First-principles data

rhombohedral SrAlF6 (No. 166) | r2SCAN | interband contribution to ε2 at 3 eV 0.11 | interband contribution to ε2 at 5 eV 0.00
Cs4RbCl5 (I4/mmm) | r²SCAN+rVV10 | Rb–Cl nearest-neighbor distance 3.30 Å | Cs–Cl nearest-neighbor distance 3.39 Å
trigonal BaMgMo2O8 (No. 164) | HSE06 | theoretical minimum direct band gap 5.77 eV | theoretical E_gap with SO coupling 5.71 eV
trigonal Tl3Cd2NiF9 (No. 164) | r²SCAN+U | ΔE_hull 0.0 meV per atom | density 7.47 g/cm³ | formation enthalpy with spin-orbit coupling -2.202 eV atom⁻¹
tetragonal YNi4Pd8 (No. 139) | r2SCAN | NN Ni–Ni separation 2.49 Å | Ni–Pd nearest-neighbor distance 2.53 Å | Y–Pd nearest-neighbor distance 3.02 Å
orthorhombic tellurium(VI) oxide (No. 62) | GW (G0W0@r²SCAN) | theoretical bandgap 3.31 eV; vs expt.: TeO3 (R-3c): band gap = 3.1 eV (reanalysis of a published diffuse reflectance spectrum)
tetragonal Y2Zn5Al3 (No. 115) | r2SCAN | L* (CIELAB colour) 80 | CIE 1976 a* coordinate -1 | CIELAB b* 1 | metric chroma C*ab 1
Pd2Au5Al (Pbam) | r2SCAN | average interband ε₂ between 800 and 2500 nm 42
orthorhombic Ce4O4Se3 (No. 38) | r2SCAN | plasma energy 1.13 eV | root mean square (RMS) electron velocity on the Fermi surface 1.74 ×10⁵ m/s | ρ0λ product 132 ×10⁻¹⁶ Ω m² | minimum plasma frequency 0.15 eV | Drude plasma energy (maximum over directions) 1.93 eV | product of bulk resistivity and mean free path (ρ0λ) along the optimal axis 49.6 ×10⁻¹⁶ Ω m²
orthorhombic BaIrIn2 (No. 63) | r2SCAN | 5p orbital population per In atom (occupied states) 2.2 | band center ε_5p − EF of occupied In states -2.72 eV
monoclinic Zn2Mn(PO4)2 (No. 14) | HSE06 | theoretical minimum direct band gap 4.47 eV
tetragonal Mn2ZnGa (No. 139) | r2SCAN | mean Bader basin volume V_Bader of Mn 12.8 Å^3 | mean Bader basin volume V_Bader of Zn 14.4 Å^3 | mean Bader basin volume V_Bader of Ga 16.2 Å^3
tetragonal LaPtAlGe2 (No. 107) | r2SCAN | Pt–Al nearest-neighbor distance 2.42 Å | Pt–Ge nearest-neighbor distance 2.53 Å | La–Ge nearest-neighbor distance 3.32 Å
tetragonal CaSc2GaO (No. 123) | r2SCAN | L* (CIELAB colour) 78 | CIE 1976 a* coordinate -1 | CIELAB b* 6 | metric chroma C*ab 6
cubic TiVMnFe (No. 216) | r2SCAN | 3d orbital population per Ti atom (occupied states) 3.0 | band center ε_3d − EF of occupied Ti states -1.90 eV | 3d orbital population per V atom (occupied states) 3.9 | band center ε_3d − EF of occupied V states -2.13 eV | 3d orbital population per Mn atom (occupied states) 5.9 | band center ε_3d − EF of occupied Mn states -2.21 eV
tetragonal YHfRh2 (No. 123) | r2SCAN | density of states at the Fermi level with spin-orbit coupling 0.66 per eV per atom | atomisation energy per atom including spin-orbit effects 6.06 eV atom⁻¹
trigonal NaTlTeCl6 (No. 163) | HSE06 | theoretical bandgap 3.09 eV
Sr2MgPd4Sn3 (P-4m2) | r2SCAN | σ_abs/V for a small spherical nanoparticle in water at λ = 400–700 nm 34 μm²/μm³ | σ_abs/V for a small spherical nanoparticle in water at λ = 700–1350 nm 5.8 μm²/μm³
monoclinic NaV2Br6 (No. 12) | r²SCAN+U+rVV10 | site-projected magnetic moment of V 2.25 μ_B
tetragonal Ir8Cu (No. 139) | r2SCAN | atomic volume 14.0 Å^3/atom
monoclinic Bi2Mo3O10(TeO3)2 (No. 15) | r2SCAN | mean Bader basin volume V_Bader of Bi 17.0 Å^3 | mean Bader basin volume V_Bader of Mo 9.0 Å^3 | mean Bader basin volume V_Bader of Te 19.0 Å^3 | mean Bader basin volume V_Bader of O 13.8 Å^3
TiNbPtAl (Pmmm) | r2SCAN | 3d orbital population per Ti atom (occupied states) 2.8 | band center ε_3d − EF of occupied Ti states -1.86 eV | 4d orbital population per Nb atom (occupied states) 4.5 | band center ε_4d − EF of occupied Nb states -2.08 eV | 5d orbital population per Pt atom (occupied states) 8.9 | band center ε_5d − EF of occupied Pt states -4.07 eV
triclinic CaAuF6 (No. 2) | r2SCAN | elastic constant C11 81.6 GPa | elastic constant C12 11.1 GPa | elastic constant C13 30.6 GPa | elastic constant C22 61.7 GPa | elastic constant C23 48.5 GPa | elastic constant C33 80.9 GPa
rhombohedral CuSc2SbO6 (No. 146) | r2SCAN | elastic constant C15 1.2 GPa
tetragonal PdAuZn (No. 107) | r2SCAN | G 28.0 GPa | Young's modulus of elasticity 79.1 GPa | Poisson's ratio (μ) 0.41 | density 13.4 g/cm³ | bulk modulus (K) 153 GPa | A^U 8.8
hexagonal La6FeGa2 (No. 189) | r2SCAN | La–Fe nearest-neighbor distance 3.02 Å | La–Ga nearest-neighbor distance 3.17 Å
monoclinic Cs3PO3S (No. 11) | r2SCAN | mh* (∥ b) 6.3 m₀ | hole mass 7° off the a-axis 11 m₀ | hole effective mass mh* at 7° from the (001) normal 34 m₀
monoclinic Rb3PaPu2Te6 (No. 12) | r²SCAN+rVV10 | Pa–Te nearest-neighbor distance 3.12 Å | Pu–Te nearest-neighbor distance 3.20 Å | Rb–Te nearest-neighbor distance 3.61 Å
PaOSeCl (R3m) | r²SCAN+rVV10 | mean Bader basin volume V_Bader of Pa 16.9 Å^3 | mean Bader basin volume V_Bader of O 10.5 Å^3 | mean Bader basin volume V_Bader of Se 31.4 Å^3 | mean Bader basin volume V_Bader of Cl 28.2 Å^3
tetragonal Hf2Pd9In (No. 123) | r2SCAN | E_form -0.78 eV atom⁻¹
HfTiMn2Ir2Al2 (P-4m2) | r2SCAN | pressure derivative of the band gap -3.2 meV/GPa | theoretical band gap volume deformation potential 0.52 eV | theoretical slope of the minimum direct gap vs. ln(V/V0) 0.80 eV | fractional change in magnetic moment per fractional change in volume 0.79 | bulk modulus (K) 163 GPa
rhombohedral RbCeIn2Cl6 (No. 146) | r²SCAN+U | theoretical bandgap 2.16 eV